First-principles data

Pb2STe (R-3m) by PBEsol => a-axis length 4.362 Å, c-axis lattice parameter 21.34 Å
rhombohedral CuCoHf2Ge2 (R3m) by PBEsol => frequency of the lowest Γ-point optical mode (negative values denote imaginary frequencies) 97.87 1/cm
Ta2WMoSe8 (Pmm2), neutral Se vacancy (next to 2 Mo and 1 Ta), 24-atom cell, from the pure elements by PBE+D3(BJ) => ΔEf 3.0 eV
beta-cristobalite SiO2 (I-42d), substitutional H on the O site, 1 in 16 by PBEsol+D3(BJ) (remark: doubtful: it includes the strain energy of another functional's geometry) => substitutional energy 6.8 eV
orthorhombic ordered Sn0.75Si0.25O2 (Cmmm), neutral O-site vacancy (next to 3 Sn), 24-atom cell, from the pure elements by PBEsol (remark: doubtful: it includes the strain energy of another functional's geometry) => ΔEf 3.8 eV
Cs3BiSbBr9 (P3m1) by LDA => directionally averaged hole effective mass (harmonic mean) 1.012 m0
Ga2TeSe (P63mc) by LDA => calculated Eg 0.3 eV; vs measured: GaTe0.5Se0.5 (alloy, monoclinic, C2/m): band gap = 1.8 eV (nanostructure, photoluminescence)
hexagonal IrRu (P-6m2) by PBEsol => ΔHf 0.0 eV/atom
orthorhombic GaIn2AsSb2 (Pmn21) by LAK => calculated widest gap in the density of states around EF 0.211 eV, calculated HOMO-LUMO energy gap ΔEHL 0.211 eV
monoclinic Sn2Si4C5Ge (Pm), neutral Li interstitial, 24-atom cell by PBEsol => mean density of states in a window of roughly ±0.4 eV centred on EF 0.114 states/eV per atom
rhombohedral NiCoSi4 (R-3m), substitutional Ir on the Ni site, 1 in 4 by PBE => mean density of states in a window of roughly ±0.4 eV centred on EF 0.229 states/eV per atom
hexagonal ordered W0.5Mo0.5SeTe (P-6m2), neutral W-site vacancy, 24-atom cell, from the pure elements by LDA (remark: doubtful: it includes the strain energy of another functional's geometry) => ΔEf 4.7 eV
tetragonal Al4Ba (I4/mmm), substitutional Ge on the Al site (5-fold site), under +1.5% of biaxial strain in the (001) plane, 1 in 20 by rev-vdW-DF2 (remark: doubtful: it includes the strain energy of another functional's geometry) => substitutional energy 0.0 eV
BeGeAs2 (R3m), (11-20) surface, 5.8 Å film by PBEsol => work function 5.3 eV
orthorhombic WSiGe (Cmmm), (010) face, 4.0 Å film by r2SCAN => calculated Eg 0.0 eV
NiSi, (100) film, about 10 Å thick, with Ge for the outermost Si by LDA => work function 4.7 eV
rhombohedral BiSbSTe2 (R3m), ultrathin sheet, 1 layer by PBE+D3 (remark: doubtful) => electron affinity 4.0 eV
alpha′-Ag3In (Pm-3m), (111) surface, 14.7 Å film by SevenNet-0 (machine-learned potential) => E_surf 0.6 J m⁻²
cubic Al2Hf (Fd-3m) by r2SCAN => a-axis length 7.425 Å
rhombohedral ordered InP0.5As0.5 (R3m), (11-20) face, 8.5 Å film by r2SCAN => electron affinity 3.9 eV
trigonal ordered Cd0.5Mg0.5S0.5Se0.5 (P3m1), (11-20) face, 4.2 Å film by HSE06@PBE => VBM depth below vacuum 7.0 eV
monoclinic Ta3ZrC4 (P21/m), (010) face, 8.0 Å film by MACE-MPA-0 (machine-learned potential) => E_surf 2.9 J m⁻²
orthorhombic WTa (Cmmm), (100) face, 11.1 Å film by LDA => E_surf 3.9 J m⁻²
orthorhombic WHfO4 (Pmmm), (010) face, 10.3 Å film by WC => mean density of states in a window of roughly ±0.2 eV centred on EF 0.663 states/eV per atom
m-GaTe by HSE06@PBE => calculated Eg 1.3 eV; vs measured: band gap = 1.66 eV (monoclinic layered, photoluminescence)
tetragonal ordered SrTe0.5Se0.5 (P4/mmm) by PET-OMAD-S (machine-learned potential) => mean atomic volume 33 Å³/atom
NaMo3S3 (P63/m), (0001) surface, 6.6 Å film by PBE => E_surf 1.0 J m⁻²
γ-InSe, ultrathin sheet, 3 layers by HSE06@PBE => calculated Eg 1.3 eV; vs measured: InSe (rhombohedral gamma, R3m): band gap = 1.34 eV (few layers, 12 nm, photoluminescence)
orthorhombic PdHfSi (Pnma) by PBE => ΔHf -0.9 eV/atom
Si2N2O (Cmc21) by PBE => ΔHf -1.6 eV/atom; vs measured: formation enthalpy = -887.5 kJ/mol (sinoite, 298.15 K)
ZrN, (10-10) surface slab, about 8 Å thick, with Hf for the outermost Zr by rev-vdW-DF2 => work function 3.7 eV
2H-MoS2 (P63/mmc), neutral Li interstitial, 24-atom cell, S-rich by LDA (remark: doubtful: it includes the strain energy of another functional's geometry) => ΔEf -0.8 eV